DFT results

MgZrSe2 (P63/mmc) by HSE06 => theoretical band-gap energy 0.7 eV
Cu3Pd3C2 (R32), on the lattice of Cu3Ni3C2 by r2SCAN => DOS near EF (about ±0.2 eV) 0.393 states/eV per atom
Cr2Pd3Pt5 (Pm), spins alternating (001) planes by OFR2 => DOS near EF (about ±0.2 eV) 1.203 states/eV per atom, largest atomic spin magnetic moment 2.919 μ_B, energy relative to the FM-initialized state -149.4 meV per Cr atom
CsRbNa4As2 (Pmm2) by HSE06 (remark: doubtful: it includes the strain energy of another functional's geometry) => formation energy from the elements -0.4 eV atom⁻¹
ordered Mg0.5Cd0.5Se (C2/m) by HSE06 => theoretical minimum direct energy gap 1.345 eV
C28H14Cl2N4 (P-1), +2.25% biaxial strain in the (001) plane by rev-vdW-DF2 => E_strain 0.520 meV per atom, average in-plane stress (tensile positive) 0.344 GPa
Cr5Re2 (I4/mmm) by PBEsol => formation energy from the elements 0.0 eV atom⁻¹
C20H17N3O3 (P1) by HSE06+D3 => cell volume per atom 10 Å³ per atom [lab value: volume = 10.45 Å³/atom (293 K, diffraction)]
CdI2-type ZrTe2, -1.6% uniaxial strain along [1-100] by MN15-L => DOS near EF (about ±0.2 eV) 0.265 states/eV per atom, mean carrier speed at the Fermi energy 4.458 10⁵ m/s
RbAg2AuS2 (C2/c) by MACE-MPA-0 (machine-learned potential) => formation energy from the elements -0.5 eV atom⁻¹
HfS2, sheet by CHGNet 0.3.0 (machine-learned potential) (remark: without LO-TO splitting) => ω_max(Γ) 292 cm⁻¹
CdSnS (P3m1), +2.4% biaxial strain in the (0001) plane, other dimensions held by r2SCAN => theoretical band-gap energy 0.0 eV
Sr2CuMn3P4 (P-4m2) by r2SCAN => theoretical band-gap energy 0.0 eV
Co4Ni (Immm) by PBEsol => formation energy from the elements 0.0 eV atom⁻¹
Pt2Al3 (P-3m1), +1.2% uniaxial strain along [0001] by MEAM (force field) => lowest zone-centre optic mode frequency (negative when imaginary) 137.2 cm⁻¹
Y2GeBr2 (P-3m1), on the lattice of La2GeBr2 by rev-vdW-DF2 => theoretical band-gap energy 0.6 eV